compound	space group	measured	theory	result
K3Ag3BiSb	R3m	-	HSE	calculated smallest direct gap 1.65 eV
Ba$_3$H$_4$Cl	P-31m, No. 162	-	r²SCAN+rVV10	formation energy per atom -1.07 eV atom⁻¹
CuY$_3$Na$_2$Ge$_3$	Amm2, No. 38	-	r²SCAN	theoretical density 4.96 g/cc; E$_{coh}$ per atom 3.94 eV atom⁻¹; density of states at the Fermi energy 0.07 per eV per atom
SbClF$_2$	Ama2, No. 40	-	r²SCAN+rVV10	theoretical density 3.82 g/cc; signed distance to the hull of all other phases (positive above) 31 meV/atom; E$_{coh}$ per atom 3.48 eV atom⁻¹
YH$_2$Cl	R-3m, No. 166	-	r²SCAN+D4	net magnetization 0.00 Bohr magnetons per atom
MnSrAs$_2$	Imm2, No. 44	-	r²SCAN	average volume per atom 23.4 Å^3/atom
KF	Fm-3m	band gap 10.7 eV (rocksalt)	HSE	calculated smallest direct gap 8.26 eV
Al$_2$Zn$_2$Sr	I4/mmm, No. 139	-	r²SCAN	average volume per atom 20.3 Å^3/atom
AlCa$_3$Sb$_3$	Cmce, No. 64	-	r²SCAN+rVV10	net magnetization 0.00 Bohr magnetons per atom
NbSeBr	R3m, No. 160	-	DD-r²SCANH with spin-orbit coupling	DD-r2SCANH minimum direct gap minus fundamental gap 0.03 eV
Lu$_4$O$_4$TeSe	Cmmm, No. 65	-	rev-vdW-DF2	theoretical density 9.27 g/cc
AlO$_3$H$_3$	R3c, No. 161	AlO3H3 (P21/c): volume 7.54 Å³/atom (diffraction)	r²SCAN+rVV10	average volume per atom 6.8 Å^3/atom